Mo2FeB2 (space group P4/mbm), ε_biax = +2.4% in the (110) plane
functional: r2SCAN meta-GGA
volume: 11 Å³ per atom
measured: unstrained Mo2FeB2 (P4/mbm): volume 10.60 Å³/atom (diffraction)

BaBiSe2F (space group P4/nmm)
functional: DFT (PBEsol)
volume: 27 Å³ per atom

MgCoIrSn (space group F-43m), at the lattice parameters of MgRuIrSn
functional: MS-B86bl
net moment: 0.3 μB per atom

LiLa2NbO6 (space group P21/c), +1% uniaxial strain along [001], other dimensions held
functional: PET-MAD-S 1.6+D3(BJ) (machine-learned potential)
energy relative to the unstrained cell: 0.736 meV/atom
uniaxial stress, positive in tension: 1.866 GPa